Computed values

r2SCAN+SOC gives Cu1 Er1 O3 (space group R-3c) (remark: not the ground state; doubtful) a largest single-site spin moment (m_max) of 2.854 μ_B and a magnitude of the largest atomic orbital magnetic moment of 0.955 μ_B.
HSE06 predicts that Au2 Nb3 V1 (space group C2/m) (remark: doubtful: it includes the strain energy of another functional's geometry) has an energy relative to the ordered Amm2 structure of 0.620 meV/atom.
SevenNet-l3i5 (machine-learned potential) predicts that Cd2 Ni1 O3 (space group P-3m1) has a modulus of rigidity (Hill average) of 46.09 GPa, an E_VRH of 126.2 GPa, a C11 of 213.8 GPa, a C12 of 128.7 GPa, a C13 of 128.6 GPa and a C33 of 256.9 GPa.
When Ba3V2O8 (R-3m) is measured, the optical gap is 4.0 eV (rhombohedral, fundamental absorption boundary, optical absorption). evGW@r2SCAN gives palmierite-type barium orthovanadate a computed smallest valence-to-conduction band gap at the same k-point of 7.413 eV.
LDA predicts that Ir1 Ni1 Pt1 Si3 (space group Pmm2) (remark: doubtful: it includes the strain energy of another functional's geometry) has a heat of formation of -0.42 eV atom⁻¹.
PBEsol gives Ba1 Cu1 Zn2 (space group Cmcm) ((100) in-plane biaxial strain of +3%, no out-of-plane cell relaxation) a ΔE vs. the undeformed cell of 10.71 meV/atom and a mean in-plane stress (negative in compression) of 2.563 GPa.
PBEsol predicts that MgZnO2 (space group C2/m) (+3% biaxial strain in the (001) plane) has a CBM effective mass of 0.25 m0.
As measured, C28H26N4S4 (P-1) at ambient pressure has a volume of 10.55 Å³/atom (133 K, diffraction). rVV10 gives C₂₈H₂₆N₄S₄ (space group P-1) (external pressure of 3 GPa) (remark: doubtful: the cell isn't fully relaxed) a volume of 8.7 Å³ per atom.